Simulation summary

With PBEsol+D3(BJ), we obtain for Mg2 Na1 P2 Rb1 in P4mm a cell volume per atom of 23 Å^3/atom.
Calculations on Fe1 Pt2 Zr1 in C2/m with LDA yield a net magnetic moment μ of 0.5 μB per atom.
With PBEsol, we obtain for α-zinc pyrovanadate ((001) plane strained biaxially by +1%) a calculated direct gap E_g,dir of 2.581 eV.
In experiments on unstrained LiO (P63/mmc), the optical gap is 3.0 eV (powder, 295 K, UV/Vis diffuse reflectance). Calculations on dilithium peroxide in P42/mnm (uniaxial strain ε = -1.6% along [100]) with HSE06 yield a calculated direct gap E_g,dir of 5.951 eV, an E_strained − E_unstrained of 0.094 meV/atom and a σ (uniaxial, tension positive) of -0.177 GPa.
In experiments on PbBiO2Br (alloy, I4/mmm), the band gap is 2.3 eV (absorption edge in diffuse reflectance at ambient pressure). Calculations on lead bismuth oxybromide in I4mm with r²SCAN yield a calculated band gap of 2.2 eV.
With PBEsol+U, we obtain for MgCdZnO3 in P3m1 an electron band mass of 0.17 m₀.
With MACE-MPA-0+D3(BJ) (machine-learned potential), we obtain for B2 Ga5 In1 Sb8 in R3m (remark: without LO-TO splitting) a highest optical phonon frequency at Γ of 486 cm^-1.
With PBEsol, we obtain for Be2 O1 Te1 in P-4m2 (remark: doubtful: the cell and its end members may not have kept one structure) an excess enthalpy over a mechanical mixture of F-43m BeTe and F-43m BeO of 668.3 meV/atom.
Experimentally, MgO (Fm-3m) has an electronic permittivity of 3 (square of refractive index). Experimentally, MgO (fcc, Fm-3m) has a refractive index of 1.736 (at 589 nm). With r²SCAN, we obtain for MgO in I4/m a lowest optical phonon frequency at Γ (imaginary shown as negative) of 120.5 cm^-1, an orientationally averaged electronic relative permittivity ε_r,∞ of 2.536, a mean long-wavelength refractive index of 1.593 and a birefringence Δn (n_e − n_o) of 0.010.
With MACE-MPA-0 (machine-learned potential), we obtain for Ga1 Sb1 Sn1 in P-3m1 a lowest optical phonon frequency at Γ (imaginary shown as negative) of 13.19 cm^-1.
With GW (G0W0 from r2SCAN), we obtain for Ba6 S5 Te1 in C2/m a calculated direct gap E_g,dir of 3.495 eV.
Calculations on Al1 Ga1 Hf1 Ti1 in Pmmm with HISS yield a cell volume per atom of 17 Å^3/atom.